First-principles data

When unstrained RbF (Fm-3m) is measured, the highest zone-centre phonon is 156 cm⁻¹ (far-infrared reflection). According to PBEsol, B1 RbF (uniaxial strain ∥ [001]: +2%) (remark: without LO-TO splitting) has a highest phonon wavenumber at q = 0 (without LO–TO splitting) of 155 1/cm.
At the GAM level, trigonal NdAlSi$_2$ (P-3m1, no. 164) ((0001) biaxial strain, ε = +1.6%) shows a mean density of states in a window of roughly ±0.2 eV centred on E$_F$ of 2.264 states/eV per atom, an electron spin polarization in an energy window around E$_F$ of 87.98 %, a largest single-site spin moment (m$_{max}$) of 3.507 μ_B, a strain energy E$_s$ of 5.180 meV atom⁻¹ and a mean biaxial stress (tension positive) of 2.704 GPa.
At the BLYP level, trigonal CdZrN$_2$ (P3m1, no. 156) shows a V/N of 14.7 Å^3/atom.
According to PBEsol+SOC, Hf2VPt (P4/mmm) has a mean density of states in a window of roughly ±0.2 eV centred on E$_F$ of 1.046 states/eV per atom and a Fermi velocity averaged over the Fermi surface of 3.364 10⁵ m/s.
According to PET-OMAD-S (machine-learned potential), Au4In3Sn3Sb2 (R3m) (+0.5% biaxial strain in the (0001) plane) has a V/N of 24.6 Å^3/atom.
At the PBEsol level, orthorhombic Sr$_2$CaMgCl$_8$ (Cmmm, no. 65) (+2% biaxial (100) strain at constant perpendicular cell length) shows a strain energy E$_s$ of 4.473 meV atom⁻¹ and a mean biaxial stress (tension positive) of 1.499 GPa.
According to r2SCAN+rVV10, rhombohedral Ni$_2$AuSn$_4$ (R-3m, no. 166) has a mean density of states in a window of roughly ±0.2 eV centred on E$_F$ of 0.345 states/eV per atom.
At the MS-B86bl level, Nb6FeBi2 (P-62m) shows a mean density of states in a window of roughly ±0.2 eV centred on E$_F$ of 0.755 states/eV per atom.
According to PBEsol+D3(BJ), triclinic C$_{20}$H$_{24}$N$_4$O$_{10}$ (P-1, no. 2) (under 1.5 GPa) has a theoretical minimum vertical band gap of 1.633 eV.
According to PBEsol+SOC, tetragonal MnNi$_5$Ga$_2$ (I4/mmm, no. 139) (remark: not the ground state) has a mean density of states in a window of roughly ±0.2 eV centred on E$_F$ of 0.701 states/eV per atom, a largest single-site spin moment (m$_{max}$) of 3.392 μ_B and a maximum absolute local orbital moment of 0.030 μ_B.
Experiment gives SnSe (Pnma) a shear modulus of 9.7 GPa (ultrasonic pulse echo). Experiment gives SnSe (α, Pnma) a Young's modulus of 39 GPa. According to rVV10, rhombohedral SnSe (R-3m, no. 166) has an arithmetic mean of the Voigt and Reuss shear moduli of 16.25 GPa, an E$_{Hill}$ of 40.90 GPa, a stiffness matrix element C11 of 72.81 GPa, a stiffness matrix element C12 of 25.49 GPa, a stiffness matrix element C13 of 17.21 GPa and a stiffness matrix element C33 of 26.02 GPa.
At the TM level, Sc3CoMn2 (P4/mmm) shows a total magnetic moment per atom of 0.70 μB per atom.
At the r2SCAN+SOC level, hexagonal BaPt$_3$Cu$_2$ (P6/mmm, no. 191) shows a mean density of states in a window of roughly ±0.2 eV centred on E$_F$ of 0.480 states/eV per atom.
At the TPSS level, Cs2Ag2ZrSe4 (C222) (remark: doubtful: it includes the strain energy of another functional's geometry) shows an E$_f$ of -1.02 eV atom⁻¹.
At the PBEsol level, orthorhombic Zr$_2$V$_2$CN$_3$ (Cmmm, no. 65) shows a mean density of states in a window of roughly ±0.2 eV centred on E$_F$ of 0.537 states/eV per atom.
At the r2SCAN level, rhombohedral Hf$_2$NbMo$_3$ (R-3m, no. 166) (+2% biaxial (0001) strain at constant perpendicular cell length) shows a mean density of states in a window of roughly ±0.2 eV centred on E$_F$ of 0.580 states/eV per atom, a strain energy E$_s$ of 19.39 meV atom⁻¹ and a mean biaxial stress (tension positive) of 8.111 GPa.
According to PET-MAD-S 1.6 (machine-learned potential), rhombohedral CaZnSSe (R3m, no. 160) (remark: doubtful: the cell is unstable against strain in DFT) has a stiffness matrix element C11 of 60.50 GPa, a stiffness matrix element C12 of 37.60 GPa, a stiffness matrix element C13 of 34.71 GPa, a stiffness matrix element C33 of 88.95 GPa and a stiffness matrix element C44 of -19.52 GPa.
At the PET-OMat-S (machine-learned potential) level, monoclinic V$_5$Au$_7$ (C2/m, no. 12) shows an E$_f$ of 0.01 eV atom⁻¹.
According to HSE06, orthorhombic NiAl$_2$Cu$_3$ (Pmmm, no. 47) has a mean density of states in a window of roughly ±0.2 eV centred on E$_F$ of 0.229 states/eV per atom.
At the WC level, LiMgPdSn (F-43m) shows a mean density of states in a window of roughly ±0.4 eV centred on E$_F$ of 0.298 states/eV per atom.
At the MS-B86bl level, SiC (P-4m2) shows a mean density of states in a window of roughly ±0.2 eV centred on E$_F$ of 0.229 states/eV per atom.
According to r2SCAN, orthorhombic Ba$_3$Ge$_4$ (Cmmm, no. 65) has a distance from barium to the furthest atom in its first coordination sphere of 3.903 Å.
At the HSE06 level, Mn2IrRh2PtAl2 (P-4m2) (P-4m2 order with 100% unlike pairs) shows a total magnetic moment per atom of 1.18 μB per atom.
At the PBEsol level, rhombohedral TiRuO$_3$ (R-3m, no. 166) shows a unit-cell edge length a of 4.757 Å, a lattice parameter c of 8.090 Å, a calculated density of 6.187 g/cc and a mean nearest-neighbour distance of 2.015 Å.